Computed values

According to PBEsol, Ge substituting for P (site 1 of 2) in Sr3Al2P4 (C2/c) (1 in 16) has a calculated widest gap in the density of states around EF of 0.912 eV and a calculated ε(lowest unoccupied) − ε(highest occupied) of 0.000 eV.
At the BLYP level, trigonal NaGeBiTe3 (P3m1) shows a calculated widest gap in the density of states around EF of 1.006 eV and a calculated ε(lowest unoccupied) − ε(highest occupied) of 1.006 eV.
At the MS-PBEl level, tetragonal CuSrSeF (P4/nmm) shows a calculated widest gap in the density of states around EF of 1.593 eV and a calculated ε(lowest unoccupied) − ε(highest occupied) of 1.593 eV. Experiment gives CuSrSeF (P4/nmm) an optical gap of 2.8 eV (at an unstated temperature, by optical transmission, on a film).
According to DD-r2SCANH, stannite-type CdCu2SiTe4 has a calculated widest gap in the density of states around EF of 1.232 eV and a calculated ε(lowest unoccupied) − ε(highest occupied) of 1.232 eV.
At the RS-DDH level, Ce_La (site 2 of 2) in rhombohedral SnLa2SrO6 (R3) (1 in 8) (remark: doubtful) shows a calculated widest gap in the density of states around EF of 3.378 eV.
According to HSE06, Te_Hf in cubic Hf3N4 (1 in 24) has a calculated widest gap in the density of states around EF of 1.891 eV and a calculated ε(lowest unoccupied) − ε(highest occupied) of 1.891 eV. In the lab, undoped Hf3N4 (I-43d) shows a band gap of 2.05 eV (soft X-ray absorption and emission spectroscopy).
At the HSE06 level, Au_Mg in monoclinic Bi2MgBa2 (C2/c) (1 in 6) shows a calculated widest gap in the density of states around EF of 0.871 eV and a calculated ε(lowest unoccupied) − ε(highest occupied) of 0.000 eV.
According to HLE17, monoclinic HfSc6MgN8 (C2/m) has a calculated widest gap in the density of states around EF of 0.702 eV and a calculated ε(lowest unoccupied) − ε(highest occupied) of 0.702 eV.